Calculated properties

GGA-PBE gives RbLaOSe (Pmm2, no. 25) a volume of 33.0 Å³/atom. r2SCAN meta-GGA gives TiNbCN (Cm, no. 8) (ε_biax = -0.75% in the (001) plane) a volume of 10.3 Å³/atom. HSE06@PBE gives MoSeTe (P63mc, no. 186) a calculated smallest direct gap of 1.759 eV. PBE0@PBE gives ordered W0.5Mo0.5S2 (P-6m2, no. 187) (ε_biax = +1% in the (0001) plane) a calculated band gap of 1.94 eV. In experiments on unstrained W0.5Mo0.5S2 (alloy, P63/mmc), the band gap is 1.4 eV (photoluminescence at ambient conditions). PET-OMAD-S (machine-learned potential) predicts that ordered Si0.5Ge0.5 (Imm2, no. 44) (ε_biax = +0.5% in the (010) plane) has a volume of 21.4 Å³/atom. r2SCAN meta-GGA gives ordered Ge0.75Si0.25 (R3m, no. 160) an energy of formation of 0.01 eV/atom. GGA-PBEsol predicts that In3Ga2AlP6 (P3m1, no. 156) (ε_biax = +1.2% in the (0001) plane) has a lattice constant a of 4.052 Å, a lattice constant c of 19.55 Å, a density of 4.162 g/cm³, a mean distance to the nearest neighbour of 2.422 Å, a shortest distance from Ga to its first shell of neighbours of 2.349 Å and a longest distance from Ga to its first shell of neighbours of 2.445 Å. revTPSS predicts that SrHfRu6Si4 (P6/mmm) (remark: doubtful: it includes the strain energy of another functional's geometry) has an energy of formation of -0.43 eV/atom. GGA-PBEsol predicts that Ga3O4Cl (P4/mmm) has a density of 5.108 g/cm³, a mean distance to the nearest neighbour of 2.101 Å, a lattice constant a of 3.556 Å, a lattice constant c of 7.935 Å and a mean distance from the Ga site to its first shell of neighbours of 2.033 Å. GFN1-xTB (tight binding) gives ordered Ge0.2Si0.8C (Cm, no. 8) (uniaxial [010] strain of +3%) an energy relative to the unstrained cell of 10.41 meV/atom and a uniaxial stress, positive in tension of 9.630 GPa. vdW-DF-cx predicts that Li3La (Fm-3m, no. 225) has a lowest optical phonon at the zone centre (negative if imaginary) of 199.2 cm⁻¹. PBE+D3(BJ) predicts that AlBP2 (P-3m1, no. 164) (in the AlBAs2 lattice) has a mean distance to the nearest neighbour of 2.147 Å and a mean distance from the P site to its 3 nearest neighbours of 2.170 Å. rVV10 predicts that WMoO6 (Pmc21) (+1% uniaxial strain along [010]) has a lattice constant a of 3.739 Å, a lattice constant b of 3.914 Å, a lattice constant c of 14.13 Å, a density of 6.037 g/cm³, a mean distance to the nearest neighbour of 1.789 Å and a shortest distance from Mo to its first shell of neighbours of 1.686 Å. MACE-MPA-0 (machine-learned potential) gives Fe2NiPdB4 (Pm) a bulk modulus of 232 GPa. GGA-PBEsol gives CsGaRe2O6 (P4/mmm, no. 123) (sheared by +1.12% between the [100] and [001] axes) (remark: doubtful: the run may have ended in a false, metastable or unconverged electronic or spin state) a spin polarisation near the Fermi level of -8.25 % and a largest spin moment on one atom of 0.029 μB. HSE06 hybrid DFT predicts that Li3Te4NbO12 (P1, no. 1) has a calculated smallest direct gap of 4.274 eV. GGA-PBE predicts that PdZnAl4 (I422, no. 97) (ε_biax = +1.2% in the (100) plane) has a volume of 16.4 Å³/atom. rev-vdW-DF2 predicts that ScGe2SbSe5 (P3m1, no. 156) (remark: doubtful) has a mean electron mass of 0.58 m_e. GGA-PBE gives CoNiO2 (P2/m, no. 10) (ε_biax = +0.8% in the (100) plane) a net moment of 0.00 μB/atom. HSE06 hybrid DFT predicts that a sheet of GeSe2 (on the lattice of HfSe2) has an ionization energy of 6.44 eV. DFT-LDA predicts that In3P2As (P3m1, no. 156) has a volume of 25.8 Å³/atom. SevenNet-0 (machine-learned potential) predicts that PtPd2NiSi4 (Pm, no. 6) has a shear modulus (Hill average) of 31.80 GPa and a Young's modulus (Hill average) of 88.74 GPa. GGA-PBEsol gives ordered InGa0.5Al0.5O3 (P-6m2, no. 187) a bulk modulus of 191 GPa. PET-OMAD-S (machine-learned potential) predicts that Sr2BiNbO6 (P4/mmm) (at 10 GPa) has a volume of 13.9 Å³/atom. rev-vdW-DF2 gives FeTaTe4 (P2/m, no. 10) an energy of formation of -0.14 eV/atom. GGA-PBEsol predicts that MoCoSi4 (R-3m, no. 166) (at 1.5 gigapascals) has a volume of 13.8 Å³/atom. Stillinger-Weber (force field) gives ordered Cd0.5Zn0.5Se0.5Te0.5 (R3m, no. 160) (uniaxial [1-100] strain of +1%) (remark: without LO-TO splitting) a top optical phonon of 296 cm-1. r2SCAN meta-GGA gives BaPbHf2O6 (Cm, no. 8) a density of 9.258 g/cm³, a mean distance to the nearest neighbour of 2.168 Å, a lattice constant a of 5.901 Å, a lattice constant b of 5.852 Å, a lattice constant c of 8.284 Å and a β of the conventional cell of 90.00 °. PET-OMAD-S (machine-learned potential) predicts that ordered In0.5Ga0.5Sb (P3m1, no. 156) (-3% axial strain along [11-20] at fixed cross-section) has an energy relative to the unstrained cell of 6.579 meV/atom and a uniaxial stress, positive in tension of -2.297 GPa. GGA-PBEsol gives a 2D form of HfVS4 (uniaxially strained in-plane by +1.6%, normal to a shortest lattice vector) a lattice constant a of 3.384 Å, a lattice constant b of 5.984 Å, a mean distance to the nearest neighbour of 2.404 Å, a height between the outermost atoms of 2.940 Å, a shortest distance from S to its first shell of neighbours of 2.378 Å and a longest distance from S to its first shell of neighbours of 2.516 Å. GGA-PBEsol gives Ir3Co5 (Fmm2, no. 42) a lattice constant a of 5.199 Å, a lattice constant b of 8.298 Å, a lattice constant c of 8.853 Å, a density of 15.15 g/cm³, a mean distance to the nearest neighbour of 2.518 Å and a shortest distance from Ir to its first shell of neighbours of 2.502 Å. GGA-PBE gives In2Si2O7 (C2/m) a volume of 12.5 Å³/atom. In experiments on it, the volume is 11.89 Å³/atom (300 K, diffraction).